Simulation summary

W-Ru-Co-Pd compound WRuCoPd [Pmmm, no. 47] | MS-B86bl | magnetization M 0.3 μB per atom
CaMo₂O₄ (calcium molybdenum oxide) [I4₁/amd, no. 141], uniaxial strain ∥ [100]: +3.6%, transverse dimensions constant | HSE06 hybrid DFT | magnetization M 0.0 μB per atom
RuNO2F6 [Cmmm], at 3 GPa | r2SCAN+D3(BJ) | magnetization M 0.3 μB per atom
Cs₃CuF₆ (cesium copper fluoride) [P1̄, no. 2] | PBEsol+SOC | magnetization M 0.2 μB per atom
Cu3Au-type CrPt₃, biaxial ε∥ = +2.25%, (110) plane | AM05 | magnetization M 0.7 μB per atom; vs observed: unstrained Cr0.25Pt0.75 (Pm-3m): saturation moment per atom = 0.63 μB (spontaneous magnetization)
Y-Ru-Co compound Y₂RuCo₃ [R3̄m, no. 166], same cell size and shape as Sc₂RuCo₃ | DFT-LDA | magnetization M 0.0 μB per atom
Li₂MoOF₅ [Cm, no. 8] | revPBE0 | magnetization M 0.1 μB per atom
Ni-Cu compound NiCu₃ [Pm3̄m, no. 221], same cell size and shape as NiPt₃ | DFT-LDA | magnetization M 0.0 μB per atom